Calculated properties

Ga2ZnPt5 [Cmmm, orthorhombic] was studied in r²SCAN, where its formation enthalpy equals -0.59 eV/atom.

Within HSE, ZnCdHg2S4 [I-42m, tetragonal] is found to have a computed min. direct gap of 1.37 eV, a D_calc of 6.08 g/cm3 and an energy relative to competing phases of 8 meV atom⁻¹.

Ge-site Ga in Ge4Se9 [Pca21, orthorhombic] was studied in r2SCAN+rVV10, against HSE06's band edges, where its trap depth of the deepest defect level, relative to the nearest band edge equals 0.72 eV, its EC − ED equals 2.13 eV, its acceptor ionization energy ΔEA from the valence band edge equals 0.72 eV, its defect capture barrier Eb (classical) equals 0.52 eV and its E_peak of the acceptor emission equals 1.04 eV.

Within HSE, TiBaF6 [R-3m, rhombohedral] is found to have a computed min. direct gap of 6.95 eV, a computed energy gap including spin-orbit interaction of 6.82 eV, a D_calc of 4.26 g/cm3 and an energy relative to competing phases of -97 meV atom⁻¹.

Within DD-r2SCANH with spin-orbit coupling, orthorhombic InS [Pnnm] is found to have a computed electronic band gap of 2.01 eV. In the lab, it shows a band gap of 2.11 eV (orthorhombic, single crystal, 10 K, optical absorption).

Within r²SCAN, Al6CrHf [P4/mmm, tetragonal] is found to have a K0 of 107 GPa.

a (102)-oriented Cu3SbTe4 surface [I-42m, tetragonal] was studied in r2SCAN+rVV10, where its surface energy per unit area equals 0.42 J m⁻².

Cu16LuLa7O32 [C2, monoclinic] was studied in HSE, where its formation enthalpy equals -1.67 eV/atom.

Zr2BN [Cmcm, orthorhombic] was studied in r²SCAN, where its total magnetic moment per atom equals 0.00 μB per atom.

HfK4S4 [P42/nmc, tetragonal] was studied in r2SCAN+rVV10, where its formation enthalpy equals -1.60 eV/atom.

MoTi3B4 [Amm2, orthorhombic] was studied in r²SCAN, where its total magnetic moment per atom equals 0.00 μB per atom.

Within the study of doping limits (r2SCAN, against HSE06's band edges), In3ScS6 [R3, rhombohedral] is found to have a depth of the n-type pinning level below the bottom of the conduction band of -0.168 eV and an EF − EV at the p-type doping limit of 0.79 eV.

Ni6Co6Nd2Ge8H [P3m1, trigonal] (non-spin-polarized) was studied in r²SCAN (remark: 4f levels left out), where its computed electronic band gap equals 0.00 eV.

A neutral In vacancy in In2BiP [I-42d] was studied in r²SCAN, where its M_tot(with vacancy) − M_tot(pristine) equals 0.00 μ_B.

a (110)-oriented USb surface [Pm-3m, cubic] was studied in r²SCAN, where its surface energy per unit area equals 0.63 J m⁻².

SnSc2Se4 [Fd-3m, cubic] was studied in HSE, where its computed min. direct gap equals 1.35 eV and its computed energy gap including spin-orbit interaction equals 1.13 eV.